Q: What does PBEsol give for CoNiF4 (Cmmm) (+3.6% biaxial strain in the (001) plane)?
A: The largest spin moment on one atom is 2.613 μB.

Q: What does r²SCAN give for MnSO<sub>4</sub> (Cmcm, No. 63) (magnetic moments reversed on every other (001) plane)?
A: The largest spin moment on one atom is 4.589 μB and the energy relative to the ferromagnetic start is -9.40 meV per Mn atom.
When MnSO4 (Cmcm) is measured, the ordered moment is 4.8 μB (for Mn, 4.2 K, neutron powder diffraction).

Task: estimate the LDA result for MgCoO<sub>2</sub> (Cm, No. 8).
Answer: largest spin moment on one atom 2.133 μB

Q: What does PBEsol give for Cs<sub>6</sub>CoZnCl<sub>10</sub> (I-42m, No. 121) (4.5 GPa)?
A: The largest spin moment on one atom is 2.273 μB.

Task: estimate the PBE result for Sr<sub>2</sub>CoWS<sub>6</sub> (Fm-3m, No. 225) (8 GPa).
Answer: largest spin moment on one atom 0.798 μB

Q: What does LDA+U give for NiPS<sub>3</sub> (C2/m, No. 12) (under biaxial strain of +1.5% in the (001) plane)?
A: The largest spin moment on one atom is 1.513 μB.
In experiments on unstrained NiPS3 (monoclinic layered honeycomb, C2/m), the ordered moment is 1.05 μB (for Ni, quoted from earlier experiment).

Q: What does r²SCAN give for K2CoZn2O4 (C2/c)?
A: The largest spin moment on one atom is 2.580 μB.

Task: estimate the PBEsol result for GdLaAg4Sn4 (P4mm) (+2% biaxial strain in the (110) plane, other dimensions held).
Answer: largest spin moment on one atom 6.738 μB, energy relative to the unstrained cell 9.165 meV/atom and mean in-plane stress, positive in tension 3.118 GPa

Task: estimate the PBE result for Nb<sub>3</sub>VSe<sub>4</sub>Te<sub>4</sub> (P3m1, No. 156) (under biaxial strain of +3% in the (10-10) plane).
Answer: largest spin moment on one atom 1.214 μB

Task: estimate the r²SCAN result for rock salt NiO (remark: not the ground state).
Answer: largest spin moment on one atom 1.706 μB
In the lab, it shows an ordered moment of 1.9 μB (rhombohedrally distorted rocksalt, antiferromagnetic, for Ni, 7.7 K, neutron powder diffraction).

Q: What does PBE+U give for Gd<sub>5</sub>Mn<sub>2</sub>C<sub>6</sub> (R-3m, No. 166)?
A: The largest spin moment on one atom is 7.050 μB.

Task: estimate the r²SCAN result for Li<sub>2</sub>CoCl<sub>4</sub> (Cmmm, No. 65) (+1.6% strain applied along the [100] axis).
Answer: largest spin moment on one atom 2.564 μB, energy relative to the unstrained cell 0.480 meV/atom and uniaxial stress, positive in tension 0.627 GPa
Experiment gives unstrained Li2CoCl4 (Cmmm) an ordered moment of 2.1 μB (for Co, 1.5 K, zero-field neutron powder diffraction).

Task: estimate the r²SCAN result for La2Cu2Cr3O10 (I4/mmm).
Answer: largest spin moment on one atom 2.710 μB

Task: estimate the r²SCAN result for Co2Al6B4O17 (Cm).
Answer: largest spin moment on one atom 2.660 μB

Task: estimate the PW91 result for rutile CoF<sub>2</sub>.
Answer: largest spin moment on one atom 2.641 μB
As measured, CoF2 (P42/mnm) has an ordered moment of 2.57 μB (rutile, powder, for Co, neutron diffraction).

Task: estimate the mBJ result for CrTaO<sub>4</sub> (I4<sub>1</sub>md, No. 109) (under biaxial strain of +3% in the (001) plane).
Answer: largest spin moment on one atom 2.743 μB